First-principles data

Experimentally, TaS2 (2H, P63/mmc) has a highest zone-centre phonon of 400 cm⁻¹ (Raman spectroscopy). At the r2SCAN+D3(BJ) level, 1T-TaS2 (space group P-3m1) (remark: without LO-TO splitting) shows a highest-frequency Γ mode without LO–TO splitting of 382 1/cm.
At the SevenNet-l3i5 (machine-learned potential) level, Na2YInO4 (space group P2/m) shows a mean atomic volume of 14 Å³/atom.
At the DFT-PBEsol level, Co10SiGe (space group C2/m) (remark: doubtful: it relaxed to a cell whose proportions differ from the given one's by over 8%) shows a mean atomic volume of 11 Å³/atom.
According to DFT-HSE06, Sc2GaN3 (space group C2/m) has a mean atomic volume of 11 Å³/atom.
At the GLLB-SC level, ZnCd3SeTe3 (space group Pmm2) shows a directionally averaged hole effective mass (harmonic mean) of 0.206 m_0.
According to DFT-r2SCAN, Al3BN2P2 (space group P-4m2) has a mean atomic volume of 13 Å³/atom.
According to SevenNet-0 (machine-learned potential), In3Al2SbTe6 (space group C2/m) has a K_0 of 32 GPa.
At the DFT-HSE06 level, In5NP2As2 (space group R3m) (at 1 GPa) shows a calculated energy gap of 0.0 eV.
According to optB88-vdW, AgSb3 (space group R-3m) has a mean atomic volume of 28 Å³/atom.
According to PET-OMAD-S (machine-learned potential), CuAg (space group Fd-3m) has a min. optical phonon freq. at Γ (imag. as negative) of 71.01 1/cm.
According to DFT-PBEsol, CsRbAl2S4 (space group C2) has a calculated minimum direct band gap of 3.329 eV.
At the HISS level, Ga4AlAs3Sb2 (space group R3m) shows a mean atomic volume of 25 Å³/atom.